At the r2SCAN level, K2SrZn2Se3S (P-1) shows an electron effective mass of 0.26 m₀.
According to LDA, monoclinic benzene (C6H6) (1 GPa) has a volume per atom of 7.8 Å^3/atom. In experiments on C6H6 (P21/c) at ambient pressure, the volume is 8.58 Å³/atom (296 K, diffraction).
According to r2SCAN, Co2Pt2Cu3 (I4mm) (remark: doubtful) has a DOS near EF (about ±0.2 eV) of 0.535 states/eV per atom and a DOS spin polarization near EF of -42.82 %.
At the PBEsol level, LuScO3 (lutetium scandium oxide) (R3m) shows an elastic stiffness coefficient c13 of 115.2 GPa, an elastic stiffness coefficient c33 of 227.2 GPa, an elastic stiffness coefficient c44 of 68.25 GPa, a Poisson's ratio from the Hill-averaged bulk and shear moduli of 0.333, an isotropic aggregate VP of 6.050 km/s and a transverse sound velocity vt of the polycrystalline aggregate of 3.025 km/s.